Simulation summary

When unstrained CaMg2N2 (trigonal P-3m1) is measured, the band gap is 3.2 eV (powder, 300 K, diffuse reflectance). CaMg2N2 (P-3m1) (-1.5% uniaxial strain along [0001]) was studied in DD-RSH-CAM, where its calculated electronic band gap equals 3.6 eV.
CsZnInF6 (P312) was studied in HSE06, where its calculated electronic band gap equals 6.7 eV.
Within HSE06, MoTaNbC3 (P-3m1) is found to have a calculated electronic band gap of 0.0 eV.
Within HSE06, Mg3TiAg4 (P4/mmm) (same cell size and shape as Mg3ScAg4) is found to have a calculated electronic band gap of 0.0 eV.
ScIr2RhB2 (Cmmm) was studied in HSE06, where its calculated electronic band gap equals 0.0 eV.
Within PBEsol+DMFT, Y2Mn2CoNiGe4 (C222) is found to have a calculated electronic band gap of 0.0 eV.
Within HSE06, Ba2MgAs2 (Cmc2_1) is found to have a calculated electronic band gap of 1.5 eV.
IrAuSn4 (P4/mmm) was studied in r2SCAN, where its calculated electronic band gap equals 0.0 eV.